Calculated properties

Measurements on Nb3Se5Cl7 (P21/m) find a band gap of 1.49 eV (monoclinic, 300 K). Nb<sub>3</sub>Se<sub>5</sub>Cl<sub>7</sub> in P2<sub>1</sub>/m, No. 11 (structure relaxed with r2SCAN+rVV10) was studied in B3LYP (remark: it relaxed far from the starting structure), where its calculated band gap equals 2.4 eV.
Measurements on CaCO3 (R-3c) find a refractive index of 1.59 (293 K, average value) and a size of the birefringence of 0.164 (calcite, single crystal, at 1000 nm). calcite CaCO3 in R-3c was studied in BLYP (remark: of the electrons alone, at long wavelengths), where its index of refraction equals 1.64 and its birefringence Δn equals 0.183.
BaMnO3 in P63mc was studied in GGA-PBE, where its high-frequency relative permittivity equals 5.68.
Measurements on Ta2C (P-3m1) find a volume of 13.77 Å³/atom (293 K, diffraction). Within HSE06+D3, alpha-tantalum hemicarbide in P-3m1, No. 164 is found to have a V/N of 13 A^3/atom.
Experimentally, Bi2Mo3O12 (P21/c) has a band gap of 2.88 eV. Within G0W0 and the Bethe-Salpeter equation, for the lowest exciton, which may be dark or indirect, α-dibismuth trimolybdenum dodecaoxide (at the r2SCAN geometry) is found to have a calculated optical bandgap (E<sub>g</sub>^opt) of 3.68 eV.
As measured, Sb2O5 (C2/c) has a volume of 11.37 Å³/atom (diffraction). Within vdW-DF2, Sb2O5 in C2/c is found to have a V/N of 13 A^3/atom.
Within HSEsol, AlB2-type chromium diboride is found to have a net magnetic moment μ of 0.8 μB per atom.
Experimentally, Mg3Al2Si3O12 (Ia-3d) has a shear modulus of 89.6 GPa (pyrope, 298 K, Voigt-Reuss-Hill average), a Poisson's ratio of 0.28 (pyrope garnet), a C11 of 296.2 GPa (garnet, Brillouin scattering) and a C12 of 117 GPa (pyrope, garnet, single crystal, 298 K). Within BLYP, Mg3Al2Si3O12 in Ia-3d is found to have an isotropic modulus of rigidity of 71.4 GPa, a polycrystalline Young's modulus E of 183 GPa, an aggregate Poisson's ratio of 0.286, a c<sub>11</sub> of 244 GPa, a c<sub>12</sub> of 91.7 GPa and a c<sub>13</sub> of 91.7 GPa.
Within PBE0, monoclinic sodium nickel oxide is found to have a calculated direct band gap of 3.43 eV.
As measured, FeCO3 (R-3c) has a shear modulus of 51 GPa (siderite, isotropic polycrystal average), a Poisson's ratio of 0.32 (siderite, isotropic polycrystal average), a C11 of 229 GPa (by Brillouin spectroscopy), a C12 of 112 GPa (by Brillouin spectroscopy) and a C13 of 75 GPa (by Brillouin spectroscopy). As measured, FeCO3 (siderite, R-3c) has a Young's modulus of 125 GPa (film, 298 K, average, polycrystalline corrosion scale grown on carbon steel, Vickers micro-indentation). Within LAK, siderite (FeCO3) in R-3c is found to have an isotropic modulus of rigidity of 46.2 GPa, a polycrystalline Young's modulus E of 123 GPa, an aggregate Poisson's ratio of 0.331, a c<sub>11</sub> of 220 GPa, a c<sub>12</sub> of 114 GPa and a c<sub>13</sub> of 80.6 GPa.
Within vdW-DF-cx, FeB-type lanthanum monosilicide is found to have a net magnetic moment μ of 0.0 μB per atom.
Experimentally, PbCO3 (Pnma) has a band gap of 4.4 eV. aragonite-type lead carbonate was studied in r2SCAN+rVV10, where its calculated band gap equals 3.6 eV.
As measured, BaClF (P4/nmm) has a bulk modulus of 45 GPa (powder, high-pressure X-ray diffraction). Within AM05, zhangpeishanite (barium fluorochloride) is found to have a B<sub>0</sub> of 43 GPa.
In experiments on AgBr (Fm-3m), the formation enthalpy is -99.51 kJ/mol (298 K). Within HSE, rock-salt silver bromide is found to have a ΔE<sub>f</sub> of -0.5 eV/atom.
iron pyroborate in P-1, No. 2 was studied in PBE+D3 (remark: D3 may have made this false), where its local spin moment on Fe equals 3.36 μB.
Experimentally, Li(H2SeO3)(HSeO3) (Pc) has a formation enthalpy of -1371.7 kJ/mol (single crystal, 298.15 K, solution calorimetry). Within r²SCAN, lithium trihydrogen selenite in Pc, No. 7 is found to have a ΔE<sub>f</sub> of -1.1 eV/atom.
Within HSE06, corrected for spin-orbit coupling, NaInTe<sub>2</sub>O<sub>6</sub> in Pbca, No. 61 is found to have a ΔE<sub>f</sub> of -1.3 eV/atom.
Within rVV10, β-ferrous sulfate (remark: in its own antiferromagnetic order) is found to have a net magnetic moment μ of 0.0 μB per atom.
hexagonal lanthanum oxide was studied in r2SCAN0, where its c<sub>33</sub> equals 140 GPa, its c<sub>44</sub> equals 68.3 GPa and its c<sub>66</sub> equals 46.2 GPa.
As measured, Lu5Si3 (P63/mcm) has a volume of 22.35 Å³/atom (diffraction). Within PET-MAD (a learned potential that was trained on r2SCAN), at its own relaxed structure and not DFT's, Lu<sub>5</sub>Si<sub>3</sub> in P6<sub>3</sub>/mcm, No. 193 is found to have a V/N of 22 A^3/atom.
Experimentally, KI (Fm-3m) has an electronic permittivity of 2.69 (rock-salt, square of optical refractive index). potassium iodide in Fm-3m, No. 225 (structure relaxed with r2SCAN+rVV10) was studied in r2SCAN+rVV10 with independent particles and r2SCAN+rVV10's gap, where its high-frequency relative permittivity equals 3.08.
As measured, Lu7CsSe11 (Cmce) has a = 15.849, b = 13.858, c = 19.509 Å (293 K, diffraction, on the paper's own axes). Lu<sub>7</sub>CsSe<sub>11</sub> in Cmce, No. 64 was studied in revPBE+D3, where its length of lattice vector a equals 15.706 Å, its lattice constant b equals 13.737 Å and its length of lattice vector c equals 19.337 Å.
Within r2SCAN+rVV10, cubic spinel cadmium chromite (remark: the highest of several; with HSE06's ε∞) is found to have a ν<sub>LO</sub>(Γ) of 695 cm^-1.
La3CuO2S3 in Pnma was studied in HSE, where its calculated direct band gap equals 1.86 eV.
Within r2SCAN0, Ba<sub>6</sub>SbB<sub>3</sub>S<sub>12</sub> in P2<sub>1</sub>/c, No. 14 is found to have a calculated direct band gap of 4.31 eV.
In the lab, InSb2S4Cl (C2/m) shows a volume of 24.32 Å³/atom (293 K, diffraction). Within AM05, InSb<sub>2</sub>S<sub>4</sub>Cl in C2/m, No. 12 is found to have a V/N of 25 A^3/atom.
As measured, ZnSm2BaO5 (Pnma) has a static permittivity of 19.5 (ceramic, at microwave frequency). ZnSm<sub>2</sub>BaO<sub>5</sub> in Pnma, No. 62 was studied in r2SCAN+rVV10, where its ε<sub>s</sub> equals 20.
Measurements on CuFe2O4 (inverse spinel, Fd-3m) find a saturation moment per atom of 0.186 μB. inverse spinel copper ferrite in Imma, No. 74 was studied in PBE+U, where its net magnetic moment μ equals 0.1 μB per atom.
Experiment gives BeAl2O4 (Pnma) a volume of 8.16 Å³/atom (diffraction). Within r2SCANh, olivine-type beryllium aluminate is found to have a V/N of 8 A^3/atom.
Within r2SCAN+rVV10, In<sub>3</sub>AgK<sub>2</sub>Se<sub>6</sub> in C2/c, No. 15 is found to have a cohesive energy per atom of 3.34 eV/atom.
NaCl-type lanthanum monosulfide was studied in B3LYP (remark: the same as its TO mode, since it is a metal in this method), where its ν<sub>LO</sub>(Γ) equals 246 cm^-1.
Measurements on Sb2S3 (Pnma) find a band gap of 1.7 eV (orthorhombic, 300 K). Within r2SCANh, stibnite antimony trisulfide (structure relaxed with r2SCAN+rVV10) is found to have a calculated band gap of 1.9 eV.